Simulation summary

formula; symmetry; system; functional; remark; calculated E_gap [eV]; expt.
LuLaRu6Si4; P6/mmm; at 3 GPa; r2SCAN; -; 0.00; -
Ga2AlP2As; P3m1; -2.4% biaxial strain in the (0001) plane; HSE06@PBE; -; 1.73; -
ordered CdTe₀.₂₅S₀.₇₅; P-43m, cubic; +2.4% uniaxial strain along [111]; PBE+D3(BJ); -; 0.67; -
Li₇TaO₆ (lithium tantalum oxide); R3, rhombohedral; +3% uniaxial strain along [0001]; LDA; -; 4.51; -
ordered In₀.₂₅Ga₀.₂₅Sc₀.₅N; R3m, rhombohedral; +3% biaxial strain in the (0001) plane; LAK; -; 1.70; -
YScGa₄N₆ (yttrium scandium gallium nitride); Cm, monoclinic; -; r2SCAN; -; 3.09; -
monoclinic Ga₂S₃; Cc, monoclinic; -; HSE06@PBE; -; 2.94; band gap = 3.2 eV
clausthalite (PbSe); -; +1% uniaxial strain along [110]; GW (G₀W₀@PBEsol); -; 0.64; unstrained PbSe (Fm-3m): band gap = 0.28 eV (300 K, direct)
cubic AlF₃; -; +2% biaxial strain in the (001) plane; PBEsol; -; 7.26; unstrained AlF3 (R-3c): band gap = 11.0 eV (approximate value)
VBrCl; Cm, monoclinic; -; HSE06; doubtful: the k-points may have missed a band edge, or a crossing of bands; 3.98; -
CoFe; P-3m1; -0.5% biaxial strain in the (10-10) plane; PBEsol; doubtful; 0.00; unstrained CoFe (phase not stated): band gap = 0 eV (metallic, no gap)
HfGeSi₄O₁₂; C2, monoclinic; at 9 GPa; PBEsol; doubtful; 4.42; -
GaSBr; Pmmn; -; vdW-DF-C09; -; 1.39; -
ZnMnSeTe; R-3m; no spin; LDA; -; 0.00; -
BaPbSn2O6; P4/mmm; -1.6% uniaxial strain along [110]; r2SCAN+rVV10; -; 2.09; -
MgCdZnO3; P21; -3% biaxial strain in the (001) plane; mBJ; -; 2.70; -
WMo; Cmmm; +1% biaxial strain in the (010) plane; PBE; -; 0.00; -
pre-perovskite PbTiO3; I4/m; -2.25% biaxial strain in the (110) plane, other dimensions held; r2SCAN; -; 2.82; -
RbLaAsCl; R3m; on the lattice of CsLaAsCl; PBE0@PBE; -; 3.40; -
Cd3Hg2Se5; I-4m2; -; HSE06; -; 0.79; -
Ta₃Nb₃C₂N; P3, trigonal; -; r2SCAN; -; 0.00; -
rhombohedral BaTiO₃; -; -; GW (G₀W₀@PBE); -; 4.25; BaTiO3 (tetragonal, P4mm): band gap = 3.2 eV
Li₂CdSnS₄ (lithium cadmium tin sulfide); I-42m, tetragonal; -; LDA; -; 1.70; Li2CdSnS4 (Pmn21): band gap = 3.26 eV (powder, diffuse reflectance)
Ga₂PN; P-4m2, tetragonal; at 2 GPa; HSEsol; -; 0.24; -